DFT results

barium germanate [P6$_3$mc] by MACE-MPA-0 (machine-learned potential) → K$_0$ 50 GPa
PbSiGe$_2$ [R3m], +0.8% uniaxial deformation along [0001] by GGA-PBEsol → density of states within about 0.2 eV of the Fermi energy 0.159 states/eV per atom, mean Fermi velocity ⟨v$_F$⟩ 6.196 10⁵ m/s, energy difference ΔE with respect to the unstrained lattice 0.483 meV/atom, σ$_{uniaxial}$ (tensile > 0) 0.701 GPa
TaWMo2As4 [P-6m2] by WC → density of states within about 0.2 eV of the Fermi energy 1.040 states/eV per atom
wurtzite CdTe [P63mc], +0.5% uniaxial strain along [1-100] by GGA-PBEsol → mean atomic volume 33.9 Å³/atom [experiment: unstrained CdTe (F-43m): volume = 34.01 Å³/atom (diffraction)]
Ba$_3$Ag$_2$ [R$\bar{3}$], +2% [11$\bar{2}$0] uniaxial strain, lateral dimensions fixed by MACE-MPA-0 (machine-learned potential) → energy difference ΔE with respect to the unstrained lattice 1.031 meV/atom, σ$_{uniaxial}$ (tensile > 0) 0.388 GPa
WMoN$_2$ [P$\bar{6}$m2], biaxially strained by +2% in the (0001) plane, cell otherwise fixed by GGA-PBE → lowest optical-branch frequency at the BZ center (negative for an imaginary mode) 89.37 cm^-1
LiVF$_4$ [I4$_1$md] by revPBE → magnetization M 0.33 μ_B/atom
OsVLi2O6 [No. 146] by GGA-PBE → formation energy per atom -1.79 eV atom⁻¹
Ca$_3$Ag$_3$AsP$_2$ [P$\bar{6}$2m], P$\bar{6}$2m site ordering, fraction of unlike pairs = 67% by rVV10 → theoretical band gap E$_g$ 0.00 eV
tiemannite (mercury selenide), +4.5% (001) biaxial strain by PBE+D3 → energy difference ΔE with respect to the unstrained lattice 9.371 meV/atom, ⟨σ$_∥$⟩ (tension positive) 1.124 GPa
PbHgSe$_2$ [P4/mmm], external pressure of 1.5 GPa by DFT-LDA → mean atomic volume 24.2 Å³/atom
CsKSnF$_6$ [P3m1] by GGA-PBEsol → crystal density 4.266 g/cm3, mean nearest-neighbor separation 2.195 Å, unit-cell parameter a 6.122 Å, c-axis length 4.854 Å, ⟨d⟩ from the K site to its 12 NNs 3.083 Å
Ga2Al2SbAs3 [Cm], +2.25% biaxial strain in the (010) plane by GGA-PBE → unit-cell parameter a 14.04 Å, cell parameter along the b axis 4.098 Å, c-axis length 7.335 Å, crystal density 4.314 g/cm3, mean nearest-neighbor separation 2.535 Å, minimum first-shell coordination distance d$_{min}$ of Ga 2.508 Å
SnSi$_2$O$_6$ [C2], -1.6% (001) biaxial strain by GGA-PBEsol → m$_e$* 0.55 m_e
Pb$_2$SSe, atomically thin sheet by GGA-PBEsol → theoretical band gap E$_g$ 1.23 eV
Mg$_4$CBr$_4$ [I4/mmm], external pressure of 3 GPa by HSE06@PBE → theoretical band gap E$_g$ 1.98 eV